Simulation summary

## Co2GaGe (Fm-3m)
rev-vdW-DF2 results
formation energy per atom: -0.2 eV atom⁻¹

## ScNi4Cu (F-43m), P = 2 GPa
mBEEF results
average DOS within approximately ±0.2 eV of the Fermi level: 0.927 states/eV per atom

## CdMgZnS3 (Cc)
PET-OMAD-S (machine-learned potential) results
formation energy per atom: -1.0 eV atom⁻¹

## Mg2SiO4 (Fd-3m), -3.6% biaxial strain in the (001) plane, other dimensions held
DFT-PBEsol results
energy difference ΔE with respect to the unstrained lattice: 36.77 meV atom⁻¹
avg. in-plane stress (+ = tension): -18.96 GPa

## KYS2 (R-3m), (11-20)-plane biaxial strain: +1%
PET-OMAD-S (machine-learned potential) results
energy difference ΔE with respect to the unstrained lattice: 1.444 meV atom⁻¹
avg. in-plane stress (+ = tension): 0.923 GPa

## ScCuSi (P63/mmc), (0001)-plane biaxial strain: -0.8%
PET-MAD-S 1.6 (machine-learned potential) results
remark: without LO-TO splitting
ω_max(Γ): 370 cm⁻¹

## ScCu4Cd (F-43m)
r2SCAN+SOC results
volume per atom: 14 Å^3/atom

## ScW2Si2 (P4/mbm)
DFT-PBEsol results
average DOS within approximately ±0.2 eV of the Fermi level: 0.564 states/eV per atom
G_VRH: 96.80 GPa
VRH Young's modulus: 248.9 GPa
c11: 308.4 GPa
c12: 86.11 GPa
c13: 163.3 GPa

## titanium monofluoride (TiF) (R-3m), P = 1.5 GPa
HSE06+D3(BJ) results
volume per atom: 12 Å^3/atom

## LuTiNO2 (I212121)
DFT-PBEsol results
electron band mass: 0.70 m₀

## Cu2Al2S3O (Pm)
DFT-PBEsol results
remark: doubtful
static dielectric constant: 14

## Ag2HgGaF6 (C2/m)
DFT-HSE06 results
remark: doubtful: it relaxed to a cell whose proportions differ from the given one's by over 8%
average DOS within approximately ±0.2 eV of the Fermi level: 0.216 states/eV per atom

## AgCr4NiSe8 (F-43m)
OFR2 results
remark: doubtful
average DOS within approximately ±0.4 eV of the Fermi level: 0.424 states/eV per atom
spin polarization around the Fermi energy: 58.50 %
maximum site-projected spin moment: 2.855 μ_B

## Rb2LiIrBr6 (P-3m1)
rev-vdW-DF2 results
formation energy per atom: -1.4 eV atom⁻¹

## Cd4ZnSe2Te3 (Imm2)
DFT-r2SCAN results
harmonic mean of the directional hole effective masses: 0.243 m₀

## GaAl2B2Sb5 (R3m)
CAM-B3LYP results
calculated energy band gap: 2.6 eV

## ScHf2N3 (Immm)
DFT-PBEsol results
average DOS within approximately ±0.2 eV of the Fermi level: 0.249 states/eV per atom
G_VRH: 184.9 GPa
VRH Young's modulus: 448.8 GPa
orientationally averaged unscreened plasma frequency: 7.468 eV
orientation-averaged ρλ product: 8.946 10⁻¹⁶ Ω m²
VRH Poisson's ratio: 0.214

## Zr3NiO (Cmcm), (001)-plane biaxial strain: +2%
optB88-vdW results
calculated energy band gap: 0.0 eV

## CuAl3 (P2/c)
HISS results
remark: doubtful: the k-mesh, or the interpolation on it, may be too coarse
average DOS within approximately ±0.2 eV of the Fermi level: 0.335 states/eV per atom

## YCoC2 (Amm2)
N12-SX results
average DOS within approximately ±0.2 eV of the Fermi level: 0.175 states/eV per atom
mean Fermi velocity ⟨v_F⟩: 3.234 10⁵ m/s

## CsHPo (Amm2)
PET-MAD-S 1.6 (machine-learned potential) results
volume per atom: 38 Å^3/atom

## SrMgGa4 (P-6m2)
PET-OMAD-S (machine-learned potential) results
volume per atom: 21 Å^3/atom

## Al3As2Sb (Imm2)
DFT-PBEsol results
calculated direct band gap: 0.988 eV

## Hf3SnSe8 (P-3m1)
vdW-DF-cx results
remark: doubtful: it includes the strain energy of another functional's geometry
formation energy per atom: -1.1 eV atom⁻¹

## MgZn3Se3Te (Amm2), (001)-plane biaxial strain: -3%
r2SCAN+SOC results
calculated energy band gap: 1.6 eV

## PtAl7 (P-1)
DFT-PBEsol results
B_0: 110 GPa

## ordered Mg0.8Cd0.2O (I4/m)
PET-MAD-S 1.6 (machine-learned potential) results
G_VRH: 104.3 GPa
VRH Young's modulus: 255.0 GPa
c11: 275.8 GPa
c12: 83.57 GPa
c13: 96.83 GPa
c33: 273.2 GPa

## Sr4Ir4TlCdSi2 (I4mm)
PET-OMat-S (machine-learned potential) results
B_0: 47 GPa

## MnIr (Pmma)
optPBE-vdW results
volume per atom: 13 Å^3/atom
experiment: MnIr (P4/mmm): volume 13.53 Å³/atom (diffraction)

## Fe3CoS4 (I-42m)
HSE06+D3(BJ) results
calculated energy band gap: 0.0 eV

## In2Al5As4Bi3 (R3m), +1.6% uniaxial deformation along [1-100], cell otherwise fixed
HISS results
calculated energy band gap: 0.0 eV

## Al5AsSb4 (Imm2), at 1 GPa
DFT-PBEsol results
minimum optical phonon frequency ω_min at the Γ point (imaginary modes negative): 52.66 cm⁻¹
directionally averaged lattice thermal conductivity κ_L at 300 K: 24.40 W/(m·K)
orientation-averaged phonon thermal conductivity at 300 K for isotopically pure material: 24.71 W/(m·K)